crystal & symmetry & system & functional & remark & result & experiment \\
\hline
Nb$_2$WMoS$_8$ & P3m1 & - & DFT-r2SCAN & doubtful & density of states within about 0.4 eV of the Fermi level 0.340 states/eV per atom & - \\
Sr$_2$Cu$_3$O$_4$Cl$_2$ & I4/mmm & at the lattice parameters of Sr$_2$Cu$_3$O$_4$Br$_2$ & DFT-r2SCAN & doubtful & density of states within about 0.4 eV of the Fermi level 0.176 states/eV per atom; largest spin moment on one atom 0.620 μB & unstrained Sr2Cu3O4Cl2 (I4/mmm): ordered moment 0.8 μB (single crystal, for Cu, 10 K, neutron diffraction) \\
Pt$_2$SeTe$_3$ & P1 & - & DFT-PBEsol & - & density of states within about 0.4 eV of the Fermi level 0.346 states/eV per atom & - \\
Th$_2$InH$_4$ & I4/mcm & - & WC+SOC & - & density of states within about 0.4 eV of the Fermi level 0.306 states/eV per atom & - \\
WVSe$_2$Te$_2$ & P3m1 & at the lattice parameters of WMoSe$_2$Te$_2$ & rev-vdW-DF2 & - & density of states within about 0.4 eV of the Fermi level 0.364 states/eV per atom; spin polarisation near the Fermi level -21.95 %; largest spin moment on one atom 0.815 μB & - \\
Pt$_3$Ir$_5$Si$_4$ & P3m1 & - & DFT-PBEsol & - & density of states within about 0.4 eV of the Fermi level 0.499 states/eV per atom & - \\
V$_2$CN & P-3m1 & spin-restricted & DFT-PBE & - & density of states within about 0.4 eV of the Fermi level 0.736 states/eV per atom & - \\
WMo2N3 & P63/mmc & at 5 GPa & LAK & - & density of states within about 0.4 eV of the Fermi level 0.439 states/eV per atom & - \\
Ta$_3$C$_2$Si & P6$_3$/mmc & -1.5% biaxial strain parallel to (0001) & DFT-r2SCAN & - & density of states within about 0.4 eV of the Fermi level 0.418 states/eV per atom; energy relative to the unstrained cell 5.447 meV/atom; mean in-plane stress, positive in tension -4.359 GPa & - \\
Al$_3$B$_3$N$_5$As & P3m1 & - & rev-vdW-DF2 & doubtful & density of states within about 0.4 eV of the Fermi level 0.074 states/eV per atom & - \\
HfZr$_4$Se$_{10}$ & I4/m & - & DFT-PBE & doubtful & density of states within about 0.4 eV of the Fermi level 0.384 states/eV per atom & - \\
AuInCr4S8 & F-43m & - & DFT-PBEsol & - & density of states within about 0.4 eV of the Fermi level 0.118 states/eV per atom; spin polarisation near the Fermi level 31.70 %; largest spin moment on one atom 2.609 μB & - \\
Co$_2$Pd$_3$Si$_{10}$ & I4/mmm & at the lattice parameters of Co$_2$Ni$_3$Si$_{10}$ & DFT-r2SCAN & - & density of states within about 0.4 eV of the Fermi level 0.137 states/eV per atom & - \\
TiMo$_2$WTe$_8$ & Pmm2 & - & DFT-PBE & - & density of states within about 0.4 eV of the Fermi level 0.403 states/eV per atom & - \\
MnFePt & Fmm2 & uniaxial [001] strain of -3% & DFT-PBE & - & density of states within about 0.4 eV of the Fermi level 1.121 states/eV per atom; largest spin moment on one atom 2.567 μB; uniaxial stress, positive in tension -4.463 GPa & - \\
Nb3W3C5 & Cm & - & DFT-r2SCAN & - & density of states within about 0.4 eV of the Fermi level 0.391 states/eV per atom & - \\